DFT results

ZrO2 [P42/nmc], -1.5% biaxial strain in the (001) plane; DFT (PBE); mean atomic volume: 11.3 Å^3/atom; vs expt.: unstrained ZrO2 (P42/nmc): volume 11.13 Å³/atom (diffraction)
FeCo2 [P-6m2]; EAM (force field); mean atomic volume: 11.2 Å^3/atom
Cd3Mg5S8 [P222, no. 16], +1% uniaxial strain parallel to [100]; PET-OMAD-S (machine-learned potential); mean atomic volume: 23.4 Å^3/atom
PtSn4 [Ccce]; DFT (PBEsol); mean atomic volume: 24.7 Å^3/atom; vs expt.: volume 23.39 Å³/atom (diffraction)
Ge9Si2C5 [Pm, no. 6]; DFT (PBEsol); mean atomic volume: 16.5 Å^3/atom
zinc blende ZnS [F-43m], +2% biaxial strain in the (001) plane; Stillinger-Weber (force field); mean atomic volume: 20.0 Å^3/atom; vs expt.: unstrained ZnS (F-43m): volume 19.84 Å³/atom (diffraction)
Cu2AlSb [Pmn21]; DFT (PBE); mean atomic volume: 16.9 Å^3/atom
SrBa2O3 [P-3m1, no. 164], at a pressure of 3 GPa; PW91; mean atomic volume: 19.6 Å^3/atom